DFT results

crystal  symmetry  functional  remark  result  expt.
tetragonal Rb2OsCl6  I4/mmm, tetragonal  r2SCAN+rVV10  -  volume 26.5 Å^3/atom  -
tetragonal KAu2As  I41/amd, tetragonal  HSEsol  -  volume 32.2 Å^3/atom  -
tetragonal Eu2Pd5Au  P4/mmm, tetragonal  r2SCAN  -  theoretical density 11.74 g/cm³; decomposition energy (negative if stable) 41 meV/atom; cohesive energy Ec 4.15 eV atom⁻¹; density of states at the Fermi level 1.38 per eV per atom  -
cubic CeRhSi  P213, cubic  r2SCAN  -  magnetic moment 0.00 μB/atom  -
orthorhombic Li2InO2F  Pmmn, orthorhombic  r2SCAN  -  computed electronic band gap 3.39 eV  -
monoclinic WS4  Cm, monoclinic  r2SCAN+rVV10  -  ΔHf -0.50 eV atom⁻¹  -
cubic Hg3Te2I2  I213, cubic  r2SCAN+rVV10  -  volume 35.6 Å^3/atom  Hg3Te2I2 (C2/c): volume = 34.77 Å³/atom (diffraction)
orthorhombic Nd2PdGe6  Amm2, orthorhombic  r2SCAN  4f moments left out  magnetic moment 0.00 μB/atom  -
MgZnTe2  I-42d  r2SCAN  -  electronic part of the relative permittivity at the r²SCAN level 6.21  -
double perovskite La2NiTiO6  -  r2SCAN+U  -  maximum local moment m_max 1.64 μ_B; magnetic energy difference ΔE = E_other − EFM (lowest-energy other order) -72 meV per magnetic atom  ordered moment = 2.05 μB (for Ni, 1.5 K, neutron powder diffraction)
monoclinic Ba2CaPuO6  P21/c, monoclinic  r2SCAN  -  theoretical density 6.75 g/cm³; decomposition energy (negative if stable) -45 meV/atom; cohesive energy Ec 5.77 eV atom⁻¹  -
beta-nickel oxyhydroxide  -  r2SCAN+rVV10  -  volume 8.2 Å^3/atom  -